First-principles data

Formula, Space group, Functional, Result, measured
Be2(BO3)(OH)·H2O, P1, HSE06, calculated minimum direct energy gap 7.71 eV, -
cadmium germanium nitride, I-42d, HSE06, calculated minimum direct energy gap 2.05 eV; mass density 6.81 g cm⁻³; ΔE vs. competing phases 72 meV per atom, -
antimony trisulfide, P21/m, HSE06, calculated minimum direct energy gap 1.48 eV, "Sb2S3 (Pnma): smallest direct gap = 1.72 eV (single crystal, optical absorption)"
Br6In2LiSc, Fm-3m, HSE06, calculated minimum direct energy gap 4.06 eV, -
Rb4MgMoN4, I222, HSE06, calculated minimum direct energy gap 3.05 eV, -
B2O12Rb3Ta3, P-62m, HSE06, calculated minimum direct energy gap 4.37 eV; calculated band gap with SOC 4.14 eV, -
Al2CdSb4Sn, I-42m, HSE06, calculated minimum direct energy gap 1.15 eV, -
AuSbI4, C2/m, HSE06, calculated minimum direct energy gap 2.25 eV, -
Au2S, Pn-3m, HSE06, calculated minimum direct energy gap 2.89 eV, -
Br6In2Zr, R-3, HSE06, calculated minimum direct energy gap 3.02 eV, -
S3ScY, Pnma, HSE06, calculated minimum direct energy gap 2.95 eV; mass density 3.60 g cm⁻³; ΔE vs. competing phases 22 meV per atom, "S3ScY (orthorhombic, Pna21): density = 3.63 g/cm³ (single crystal, X-ray density)"
F2O3P6Si2, P2, HSE06, calculated minimum direct energy gap 1.36 eV, -
Ca2SbTe4Tl, Cmmm, HSE06, calculated minimum direct energy gap 0.75 eV, -
F6PbRa2, I4/mmm, r2SCAN+rVV10, calculated minimum direct energy gap 5.47 eV, -
Cl6Hg3Se2Zr, P21/c, HSE06+D3, calculated minimum direct energy gap 4.08 eV; calculated band gap with SOC 3.82 eV; mass density 5.55 g cm⁻³; ΔE vs. competing phases -31 meV per atom, "Cl6Hg3Se2Zr (phase not stated): density = 5.42 g/cm³ (calculated from lattice parameters, X-ray density)"
zinc diphosphide, P43212, HSE06, calculated minimum direct energy gap 0.58 eV, "ZnP2 (P21/c): band gap = 1.6 eV (a direct gap, at an unstated temperature, from exciton absorption spectra)"
ClCuTe2, P21/c, HSE06, calculated minimum direct energy gap 1.58 eV, -
CsCl-type cesium hydride, -, r²SCAN, calculated minimum direct energy gap 3.18 eV, CsH (Fm-3m): band gap = 4.4 eV (at zero pressure)
alpha-germanium monosulfide, -, HSE06, calculated minimum direct energy gap 1.71 eV, "smallest direct gap = 1.6 eV (single crystal, room-temperature absorption)"
GeHfTe4, Cmc21, HSE06, calculated minimum direct energy gap 0.92 eV, -
BiCa2LuO6, R-3, HSE06, calculated minimum direct energy gap 3.99 eV, -
Cl6Pb2Ra, P-3m1, r2SCAN+rVV10, calculated minimum direct energy gap 4.44 eV, -
barium aluminum niobate, R-3m, HSE06, calculated minimum direct energy gap 4.22 eV, -
stibioclaudetite (AsO3Sb), -, HSE06+D3, calculated minimum direct energy gap 4.56 eV; calculated band gap with SOC 4.43 eV; mass density 5.24 g cm⁻³; ΔE vs. competing phases -13 meV per atom, -